Simulation summary

farringtonite trimagnesium phosphate (P21/c); HSE; magnetic moment per atom: 0.00 μB/atom
Al3Zr7C9 (P63/mmc), treated as non-magnetic; r²SCAN; volume per atom: 12.6 Å³/atom
Ti8C2N3(01-15) slab (R-3m); r²SCAN; surface energy σ: 2.60 J/m²
Mn2Y2O7(110) slab (Fd-3m); r2SCAN+rVV10 (remark: may be polar); surface energy σ: 1.80 J/m²
Ir8MgCu8Sr15O48 (P1); r²SCAN; formation energy per atom: -1.78 eV atom⁻¹
La2Cu2Ga (Cmmm); r²SCAN; magnetic moment per atom: 0.00 μB/atom
NaGaTe2 (I4/mcm); a fit to the RPA's screening (on r2SCAN's bands); screening wavenumber: 1.14 Å⁻¹
PbFe2O9P2 (Pmc21); r2SCAN+U; formation energy per atom: -2.12 eV atom⁻¹
barium nickel tantalate (Ba3NiTa2O9) (P-3m1), (10-11) face; r²SCAN; surface energy σ: 1.23 J/m²
CdAg5Mg2 (P4/mmm); r2SCAN+rVV10; crystallographic density Dx: 8.25 g cm⁻³; decomposition energy (negative if stable): 17 meV atom⁻¹; crystal binding energy relative to isolated atoms: 2.72 eV atom⁻¹; Fermi-level density of states: 0.26 per eV per atom
RuHg7Cs8H8F48 (P1); r²SCAN; bulk modulus B: 16 GPa
AlOs (Pm-3m); r²SCAN; formation energy per atom: -0.44 eV atom⁻¹ [observed: formation enthalpy = -77 kJ/mol (powder, direct synthesis calorimetry)]
ZrCu2Tl2Te4(010) slab (C222); r2SCAN+rVV10; surface energy σ: 0.29 J/m²
wurtzite GaN (P63mc), Ca on Ga's site; r2SCAN, against HSE06's band edges; acceptor level above the VBM: 0.74 eV; ionisation energy of the defect's deepest level with respect to the closer band edge: 0.74 eV
3C-silicon carbide (F-43m); HSEsol; formation energy per atom: -0.31 eV atom⁻¹ [observed: formation enthalpy = -65 kJ/mol, or -0.337 eV/atom (cubic)]
Zn8Ca7SrO16(10-1) slab (Cm); r²SCAN; surface energy σ: 1.03 J/m²
In18Mo2O30(SO6) (P-3); HSE; magnetic moment per atom: 0.00 μB/atom
Tl2TeO3 (P21/c); r2SCAN+rVV10; magnetic moment per atom: 0.00 μB/atom
TiNbAlC (P-3m1), (0001) surface; r²SCAN; surface energy σ: 2.32 J/m²
Cu3Mo2O8(OH)2 (P-1); r2SCAN+U; bulk modulus B: 40 GPa
HfSc5N4(11-2) slab (C2/m); r²SCAN; surface energy σ: 1.36 J/m²
BaGe3 (I4/mmm); r2SCAN+rVV10; crystallographic density Dx: 6.10 g cm⁻³; decomposition energy (negative if stable): 115 meV atom⁻¹; crystal binding energy relative to isolated atoms: 3.97 eV atom⁻¹; Fermi-level density of states: 0.38 per eV per atom
In2Co3(0001) slab (R-3m); r²SCAN; surface energy σ: 0.98 J/m²
Zn2FeV3O11 (P-1), (101) surface; r²SCAN; surface energy σ: 0.61 J/m²
Al3CuAs2Se2 (P-4m2); r2SCANh; volume per atom: 22.2 Å³/atom
InBi3S6 (R3m); r2SCAN+rVV10; formation energy per atom: -0.50 eV atom⁻¹
AgHf35 (P-6m2), treated as non-magnetic; r²SCAN; crystallographic density Dx: 13.21 g cm⁻³; crystal binding energy relative to isolated atoms: 6.25 eV atom⁻¹; Fermi-level density of states: 0.685 per eV per atom
InCdSbTe (R3m); the Wannier-Mott model (on r2SCAN's masses and permittivity) (remark: by the Wannier-Mott model); computed exciton binding energy included in the optical gap: 0.00 eV
kesterite-type CZTSe; r2SCAN+rVV10; formation energy per atom: -0.46 eV atom⁻¹ [observed: formation enthalpy = -392 kJ/mol, or -0.5079 eV/atom (calorimetry of direct synthesis from the elements)]
Pt2Pd3(103) slab (I4/mmm); GGA-PBEsol; surface energy σ: 1.94 J/m²
LaPd6Cu6 (Immm), (011) surface; RPA, on RPBE's structures; ΔE_H* (RPA): -0.34 eV; RPA adsorption energy of CO: -0.99 eV; atomic hydrogen adsorption energy minus CO adsorption energy within the random-phase approximation (RPA): 0.65 eV
CdBiCsTe3(010) slab (Cmcm); HSE06, as a correction to r2SCAN+rVV10; ionization energy I from DFT-HSE06: 3.35 eV; depth of the HSE06 conduction band minimum below the vacuum level: 2.04 eV